Simulation summary

HfGeO4 in P-4m2 was studied in MACE-MPA-0 (machine-learned potential), where its lowest ω$_{opt}$(Γ) (< 0 if imaginary) equals 36.80 1/cm.
Ti$_2$CO$_2$ in #119 (at 6 GPa) was studied in DFT-PBE, where its V/N equals 12.1 Å^3/atom.
Within PET-OMAD-S (machine-learned potential), TiRuCN in #160 is found to have a ΔE$_f$ of -0.53 eV atom⁻¹.
Sr$_2$ZrSnO$_6$ in #38 was studied in rigid-ion Morse (force field) (remark: doubtful), where its isotropic shear modulus μ (Hill approximation) equals 97.42 GPa, its VRH Young's modulus equals 245.0 GPa, its ν$_{VRH}$ equals 0.257, its longitudinal sound velocity v$_l$ (polycrystalline) equals 7.217 km/s, its v$_t$ (polycrystal) equals 4.125 km/s and its elastic Debye temperature θ$_D$ equals 566.8 K.
BaTaO$_3$ in #221 was studied in SevenNet-0 (machine-learned potential), where its V/N equals 14.2 Å^3/atom.
CuGaSe2 in P4/mmm (+3% uniaxial strain along [001], other dimensions held) was studied in PET-MAD-S 1.6 (machine-learned potential), where its strain energy per atom equals 6.119 meV/atom and its uniaxial tensile stress (negative in compression) equals 3.349 GPa.
Within PBE+D3(BJ), trigonal CdPbI4 in #156 (biaxial ε_∥ = +2.4%, (0001) plane) is found to have a lowest ω$_{opt}$(Γ) (< 0 if imaginary) of 16.33 1/cm.
CuCl in Fm-3m was studied in DFT-PBEsol, where its lattice parameter along the a axis equals 5.016 Å, its ρ$_{calc}$ equals 5.211 g/cm³, its mean distance to the closest neighbouring atom equals 2.508 Å and its smallest separation between any copper atom and another atom equals 2.508 Å. When CuCl (F-43m) is measured, the density is 4.19 g/cm³.
Sn$_3$GeSi$_2$N$_8$ in #6 (+1% biaxial strain in the (100) plane) was studied in SevenNet-l3i5+D3(BJ) (machine-learned potential), where its strain energy per atom equals 1.372 meV/atom and its average in-plane normal stress (+ tensile, − compressive) equals 1.576 GPa.
Within DFT-PBE, CuGaPCl in #160 (+4.5% uniaxial strain along [0001]) is found to have a strain energy per atom of 10.45 meV/atom and a uniaxial tensile stress (negative in compression) of 3.635 GPa.
Pb$_4$SSe$_2$Te in #25 was studied in WC, where its theoretical bandgap equals 0.19 eV.
Within DFT-PBEsol, germanium is found to have an isotropic shear modulus μ (Hill approximation) of 46.45 GPa, a VRH Young's modulus of 113.5 GPa, an elastic constant C$_{11}$ of 114.4 GPa, an elastic constant C$_{12}$ of 44.89 GPa, an elastic constant C$_{44}$ of 56.44 GPa and a ν$_{VRH}$ of 0.222. Experiment gives it a shear modulus of 55.7 GPa (isotropic average), a Young's modulus of 137.1 GPa (diamond, single crystal, in the (111) plane), a C11 of 128.53 GPa (single crystal, 293 K, high purity), a C12 of 48.3 GPa (single crystal, 298 K, adiabatic), a C44 of 67.7 GPa (diamond structure, 298 K) and a Poisson's ratio of 0.207 (isotropic average of measured elastic constants).
Within DFT-PBEsol, GaTaC2 in P63mc is found to have a ΔE$_f$ of 0.28 eV atom⁻¹.
Within DFT-PBE, Ag3PO4 in P-43n is found to have a ΔE$_f$ of -1.03 eV atom⁻¹. As measured, it has a formation enthalpy of -990 kJ/mol (cubic, 298 K).
Within DFT-PBEsol, Sr$_2$RuTaO$_6$ in #123 (+2.25% uniaxial strain along [110], other dimensions held) is found to have an electronic density of states near the Fermi level (within about 0.2 eV) of 0.272 states/eV per atom, a near-E$_F$ spin polarization of -37.78 %, a largest single-site spin moment (m$_{max}$) of 0.615 μ_B, a strain energy per atom of 5.733 meV/atom and a uniaxial tensile stress (negative in compression) of 6.681 GPa.
Within DFT-PBE, Zn$_4$SnSiO$_8$ in #82 (on the lattice of Zn4GeSiO8) (remark: doubtful) is found to have a harmonic mean of the directional hole effective masses of 4.569 mₑ.
Ag2BiAsO6 in R3 was studied in MACE-MPA-0 (machine-learned potential) (remark: doubtful: it relaxed to a cell whose proportions differ from the given one's by over 8%), where its V/N equals 14.1 Å^3/atom.
Within PBE+rVV10L, an isolated sheet of SnGeS$_2$TeSe (remark: doubtful) is found to have an electronic density of states near the Fermi level (within about 0.2 eV) of 0.212 states/eV per atom.
Within DFT-PBEsol, ZrTi2VO8 in Cm is found to have a largest single-site spin moment (m$_{max}$) of 0.893 μ_B.
Within PBE+D3, Hg$_2$Au$_2$O$_5$ in #164 is found to have an electronic density of states near the Fermi level (within about 0.2 eV) of 0.418 states/eV per atom.
Within r²SCAN+rVV10, Zn$_2$ScAl$_3$O$_8$ in #8 (remark: doubtful: it includes the strain energy of another functional's geometry) is found to have a ΔE$_f$ of -2.91 eV atom⁻¹.
Rb$_5$PCl$_2$ in #123 was studied in PET-MAD-S 1.6+D3(BJ) (machine-learned potential), where its V/N equals 44.6 Å^3/atom.
Within LAK, Ta$_6$C$_5$ in #12 is found to have an electronic density of states near the Fermi level (within about 0.4 eV) of 0.302 states/eV per atom.
Within PBE+D3(BJ), Bi$_2$Sb$_2$S$_3$Te$_3$ in #8 is found to have a V/N of 28.6 Å^3/atom.